Calculated properties

InAl3P2Sb2 [Cm], -1% biaxial strain in the (001) plane by GGA-PBEsol => average volume per atom 25 Å3/atom
rutile-type ruthenium dioxide by r2SCAN+SOC => average volume per atom 10 Å3/atom [experimental value: volume = 10.45 Å³/atom (diffraction)]
trigonal Zn5HgS2Te4 [P3m1] by GGA-PBEsol => average volume per atom 26 Å3/atom
tetragonal ordered W0.5Mo0.5Ge0.25Si1.75 [P4mm] by r2SCAN+D3(BJ)-ATM => average volume per atom 13 Å3/atom